Calculated properties

Task: estimate the r²SCAN result for tetragonal potassium hexachlorostannate (space group No. 128) (+1.5% uniaxial deformation along [001]).
Answer: total energy per atom referenced to zero strain 0.199 meV/atom and uniaxial stress (tension positive) 0.232 GPa

Q: What does GGA-PBE give for InAlAsN (space group No. 25)?
A: The crystal density is 5.081 g cm⁻³, the nearest-neighbor distance averaged over all atoms is 2.142 Å, the unit-cell parameter a is 3.248 Å, the lattice constant b is 4.072 Å, the length of lattice vector c is 5.702 Å and the mean distance between the nitrogen site and the 4 closest atoms is 2.085 Å.

Task: estimate the GGA-PBEsol result for LaBi₂ScO₆ (space group No. 146) (remark: doubtful: it includes the strain energy of another functional's geometry).
Answer: E_form -2.24 eV/atom

Q: What does PW91 give for Sr₂CP₂Cl₂ (space group No. 12) (under biaxial strain of -3% in the (001) plane)?
A: The calculated band gap is 1.52 eV.

Task: estimate the GGA-PBEsol result for anatase HfO2 (space group I41/amd) (+2.4% shear strain between [110] and [001]) (remark: without LO-TO splitting).
Answer: highest optical phonon frequency at Γ 658 cm⁻¹
Experiment gives unstrained HfO2 (P21/c) a highest zone-centre phonon of 773 cm⁻¹ (Raman scattering).

Task: estimate the LDA result for TaV₂MoO₆ (space group No. 146).
Answer: E_form -2.55 eV/atom

Task: estimate the GGA-PBE result for Rh (space group Fm-3m).
Answer: c44 186.2 GPa, Poisson's ratio (Voigt–Reuss–Hill average) 0.251, isotropic aggregate VP 6.172 km/s, polycrystalline transverse sound velocity 3.556 km/s and ΘD (elastic) 487.4 K
Experiment gives Rh (Fm-3m) a C44 of 184 GPa (fcc, 300 K), a Poisson's ratio of 0.26 (fcc), a longitudinal speed of sound of 6190 m/s, or 6.19 km/s (fcc, 293 K), a transverse speed of sound of 3470 m/s and a Debye temperature of 480 K (0 K).

Q: What does LDA give for lithium indium diselenide (LiInSe₂) (space group No. 156) (remark: without LO-TO splitting)?
A: The highest optical phonon frequency at Γ is 417 cm⁻¹.

Task: estimate the rev-vdW-DF2 result for α-tin monosulfide (space group No. 62).
Answer: E_form -0.60 eV/atom
As measured, SnS (Pnma) has a formation enthalpy of -100 kJ/mol (298 K).

Task: estimate the GGA-PBE result for ordered Rb₀.₅Na₀.₅Au₃S₂ (space group No. 8).
Answer: volume per atom 27.4 A^3/atom

Task: estimate the r2SCAN0 result for CaMgNH (space group No. 109) (under biaxial strain of -0.75% in the (100) plane).
Answer: calculated minimum direct energy gap 3.757 eV

Task: estimate the r²SCAN result for rubidium hexafluoroplatinate(IV) (Rb₂PtF₆) (space group No. 164) ([11-20]–[1-100] shear strain: +2.25%) (remark: without LO-TO splitting).
Answer: highest optical phonon frequency at Γ 586 cm⁻¹